Computed values

When BiNa2Rb (space group Pmmn, orthorhombic) is calculated with r2SCAN+rVV10, the volume is 37 Å³ per atom.
We ran r2SCAN on Ba2SiH6 (space group P3m1, trigonal) and found that its volume is 16 Å³ per atom.
When LiRuGa2 (space group P4/mmm) is calculated with PBEsol, the volume is 13 Å³ per atom. In the lab, LiRuGa2 (Fm-3m) shows a volume of 14.03 Å³/atom (diffraction).
When BaMg4Si2 (space group P42/mnm) is calculated with r2SCAN, the volume is 24 Å³ per atom.
When NiLi2H4 (space group P4/mmm, tetragonal) is calculated with r2SCAN, the volume is 8 Å³ per atom.
When GaPtBa2 (space group R3m, rhombohedral) is calculated with PBEsol, the volume is 37 Å³ per atom.
When CuLaSb2 (space group P4/nmm, tetragonal) is calculated with r2SCAN+rVV10, the volume is 25 Å³ per atom.
When AuBa3 (space group Cmcm, orthorhombic) is calculated with PBEsol, the volume is 45 Å³ per atom.
When In2Ga4O9 (space group C2/m) is calculated with r2SCAN, the volume is 12 Å³ per atom.
When TeI (space group R-3m) is calculated with optB86b-vdW, the volume is 36 Å³ per atom. Experiment gives TeI (P-1) a volume of 38.50 Å³/atom (diffraction).
When Sc2PI2 (space group P-3m1) is calculated with LDA, the volume is 25 Å³ per atom.
We ran r2SCAN on AlNbTa6 (space group Pmn21, orthorhombic) and found that its volume is 18 Å³ per atom.
When BeOHF (space group Cc, monoclinic) is calculated with r2SCAN, the volume is 9 Å³ per atom.
We ran r2SCAN on BiCsF6 (space group R-3, rhombohedral) and found that its volume is 19 Å³ per atom. As measured, it has a volume of 18.78 Å³/atom (diffraction).
We ran r2SCAN on Al6Hf (space group Cmmm, orthorhombic) and found that its volume is 16 Å³ per atom.
We ran vdW-DF-cx on Ge6HBr5 (space group P3m1, trigonal) and found that its volume is 26 Å³ per atom.
When 2H β-GaSe is calculated with r2SCAN+rVV10, the volume is 25 Å³ per atom. When it is measured, the volume is 24.24 Å³/atom (diffraction).
When B2 CdCa (space group Pm-3m, cubic) is calculated with r2SCAN, the volume is 28 Å³ per atom.
We ran r2SCAN+rVV10 on LaRh3Ga2 (space group P6/mmm) and found that its volume is 17 Å³ per atom.
When SrS2C2N2 (space group C2/c, monoclinic) is calculated with r2SCAN, the volume is 19 Å³ per atom. Experiment gives it a volume of 19.12 Å³/atom (diffraction).
We ran r2SCAN on AgNaSe (space group Pca21, orthorhombic) and found that its volume is 24 Å³ per atom.
When PdK2Br6 (space group I4/m, tetragonal) is calculated with r2SCAN+rVV10, the volume is 29 Å³ per atom.
When ZnAgKS2 (space group P3m1, trigonal) is calculated with r2SCAN, the volume is 23 Å³ per atom.
We ran r2SCAN+rVV10 on BiPbTl3 (space group I4mm, tetragonal) and found that its volume is 30 Å³ per atom.